## La2Mg4RuCu (space group Amm2)
r²SCAN results
elastic constant C<sub>44</sub>: 22.3 GPa
elastic constant C<sub>55</sub>: 29.5 GPa
elastic constant C<sub>66</sub>: 43.1 GPa

## LaPdSn<sub>5</sub> (space group No. 123)
r²SCAN results
La 5d PDOS per atom integrated over occupied states: 2.3
La 5d-band center vs. E<sub>F</sub> (occupied states): -3.24 eV
La 4f PDOS per atom integrated over occupied states: 0.3
La 4f-band center vs. E<sub>F</sub> (occupied states): -1.37 eV
Pd 4d PDOS per atom integrated over occupied states: 9.3
Pd 4d-band center vs. E<sub>F</sub> (occupied states): -3.82 eV

## KHC4O4F2 (space group Pbcm)
r2SCAN+rVV10 results
V/N: 11.7 A^3/atom
lab value: volume 12.01 Å³/atom (120 K, diffraction)

## AgVAsO<sub>6</sub> (space group No. 15)
r²SCAN results
As 4p PDOS per atom integrated over occupied states: 1.1
band center ε_4p − E<sub>VBM</sub> of occupied As states: -6.08 eV
O 2p PDOS per atom integrated over occupied states: 4.9
band center ε_2p − E<sub>VBM</sub> of occupied O states: -3.32 eV